{"formula": "Ga₄Mg₆Ba", "sg": "P6̄m2, no. 187", "case": "neutral Mg vacancy (11-fold site), relative to the pure elements, supercell of 33 atoms", "xc": "DFT (PBEsol)", "defect formation energy [eV]": 1.27}
{"formula": "InNi₂Zr₂Sb", "sg": "I4̄2d, no. 122", "xc": "HSE06 hybrid DFT", "remark": "doubtful", "mean electron mass [m_e]": 0.36}
{"formula": "CuNi₂Mn", "sg": "I4/mmm, no. 139", "case": "(100) face, film 3.6 angstroms in thickness", "xc": "r2SCAN meta-GGA", "net moment [μB/atom]": 1.41}
{"formula": "RaFAt", "sg": "P4/nmm, no. 129", "case": "F-site Cl, 1 out of 8", "xc": "HSE06 hybrid DFT", "substitution energy [eV]": 2.38}
{"formula": "Zr₂Hf₂SiC₂", "sg": "Cmcm, no. 63", "xc": "DFT-LDA", "remark": "doubtful: it includes the strain energy of another functional's geometry", "energy of mixing from Zr4SiC2 and Hf4SiC2 in the Cmcm structure [meV/atom]": 23.46}
{"formula": "Mg₄Te₃S", "sg": "Cm, no. 8", "xc": "DFT (PBEsol)", "volume [Å³/atom]": 30.3}
{"formula": "ZnY₆Se₅", "sg": "C2/m, no. 12", "case": "neutral Y vacancy (site 1 of 2), supercell size: 36 atoms", "xc": "LDA (VWN)", "density of states within about 0.4 eV of the Fermi level [states/eV per atom]": 0.417}
{"formula": "CuCsF₃", "sg": "P4/mbm, no. 127", "xc": "DFT (PBEsol)", "remark": "doubtful", "bulk modulus [GPa]": 33}
{"formula": "CuSrO₄", "sg": "P1̄, no. 2", "xc": "HISS", "calculated band gap [eV]": 2.60}
{"formula": "SnTi₄Te₈", "sg": "I4̄m2, no. 119", "case": "neutral Te on the Ti site, relative to the pure elements, supercell of 26 atoms", "xc": "DFT (PBEsol)", "defect formation energy [eV]": 2.50}
{"formula": "lithia", "sg": "P4₂/mnm, no. 136", "case": "O-site P, 1 out of 8", "observed": "undoped Li2O (Fm-3m): band gap 8.0 eV", "xc": "HSE06 hybrid DFT", "calculated widest gap near the Fermi level [eV]": 1.059, "calculated gap between filled and empty levels [eV]": 0.919, "net spin moment of the cell [μB]": 1, "largest spin moment on one atom [μB]": 0.438}
{"formula": "V₂Sc", "sg": "I4/mmm, no. 139", "case": "(100) face, film 7.9 angstroms in thickness", "xc": "DFT (PBEsol)", "density of states within about 0.2 eV of the Fermi level [states/eV per atom]": 1.409}